Calculated properties

HfZrSi2 (P21/c), (100) surface, 12.2 Å film
functional: r2SCAN+SOC
electron work function: 4.35 eV

Ir3Zr, (111) surface slab, thickness of about 9 Å, with substitution of the outermost Ir by Ru
functional: DFT-PBEsol
electron work function: 4.54 eV

FeCo, (110) film, about 10 Å thick, with Ru for the outermost Co
functional: DFT-PBEsol
electron work function: 5.14 eV

Ni2Si2Y (100) surface (I4/mmm), 5.9 Å thick
functional: DFT-PBE
electron work function: 4.16 eV

AuNi (001) surface (C2/m), 4.3 Å thick
functional: DFT-PBEsol
electron work function: 5.37 eV

4H-Ag (0001) surface, 7.1 Å thick
functional: DFT-PBEsol
electron work function: 4.57 eV
lab value: Ag (Fm-3m): work function = 4.7 eV (photoelectric)

Al4Sr (100) surface (I4/mmm), 6.6 Å thick
functional: DFT-PBEsol
electron work function: 3.89 eV
lab value: Al4Sr (body-centred tetragonal, I4/mmm): work function = 3.05 eV (film, (001) face, UPS secondary electron cutoff)

Fe3Ni2 (100) surface (C2/m), 17.0 Å thick
functional: DFT-PBEsol
electron work function: 4.72 eV

CoSiTi (010) surface (Pnma), 3.7 Å thick
functional: DFT-PBEsol
electron work function: 4.50 eV

AlCuNi (11-20) surface (P3m1), 6.6 Å thick
functional: DFT-PBE
electron work function: 4.51 eV

MoS2, As(S) in a sheet, on 1 of 24 sublattice sites
functional: DFT-PBEsol
electron work function: 5.95 eV

B2 HfOs (110) surface, 11.4 Å thick
functional: DFT-r2SCAN
electron work function: 4.61 eV

HfSi, (100) surface slab, slab thickness of about 14 Å
functional: DFT-PBEsol
electron work function: 2.83 eV

NiSi, (001) surface slab, slab thickness of about 8 Å
functional: revPBE
electron work function: 4.44 eV

CoNbTe2 (P2_1/c), 2D sheet, 2 monolayers
functional: DFT-PBE
electron work function: 4.38 eV

Pt3Ta (100) surface (Pmmn), 6.8 Å thick
functional: DFT-PBEsol
electron work function: 5.19 eV

CoPd5I2 (I4/mmm), sheet, 2 layers
functional: rVV10
electron work function: 4.73 eV

MoTe2 (P2_1/m), 2D sheet, 2 monolayers
functional: rev-vdW-DF2
electron work function: 4.71 eV
lab value: MoTe2 (1T' (monoclinic), P21/m): work function = 4.5 eV (film, UPS)

Ru3Ag (P4/mmm), (110) surface, 7.6 Å film
functional: PW91
electron work function: 4.75 eV

ZrSnS2Se2 (P2/m), sheet, 1 layer
functional: DFT (LDA)
electron work function: 6.31 eV

Al5Mo (10-10) surface (P6_322), 12.8 Å thick
functional: DFT-PBE
electron work function: 4.05 eV

MoN2V (10-10) surface (P6_3/mmc), 9.7 Å thick
functional: DFT-PBE
electron work function: 4.59 eV

GeTeZr (100) surface (P4/nmm), 9.6 Å thick
functional: HSE06+D3(BJ)
electron work function: 4.41 eV

GeSiTi (110) surface (F222), 4.2 Å thick
functional: DFT-r2SCAN
remark: doubtful
electron work function: 3.92 eV

MnSn2 (101) surface (I4/mcm), 4.1 Å thick
functional: DFT-PBE
electron work function: 4.30 eV

CaN2, (100) surface slab, slab thickness of about 9 Å
functional: PBE+D3
electron work function: 2.59 eV

B8CrFe (110) surface (P2/m), 7.4 Å thick
functional: DFT-PBE
remark: doubtful
electron work function: 4.94 eV

FeNbSe4 (Cm), 2D sheet, layer count 1
functional: r2SCAN+rVV10
electron work function: 5.00 eV

FeB-type SiTi (001) surface (Pnma), 7.4 Å thick
functional: DFT-PBE
electron work function: 4.06 eV

AuCdSn2 (10-10) surface (P-3m1), 15.6 Å thick
functional: DFT-PBEsol
electron work function: 4.19 eV

CTa, (001) surface slab, thickness of about 11 Å, with substitution of the outermost Ta by Zr
functional: DFT-PBEsol
electron work function: 3.07 eV

Mo, (110) surface slab, thickness of about 9 Å, with substitution of the outermost Mo by W
functional: PW91
electron work function: 4.97 eV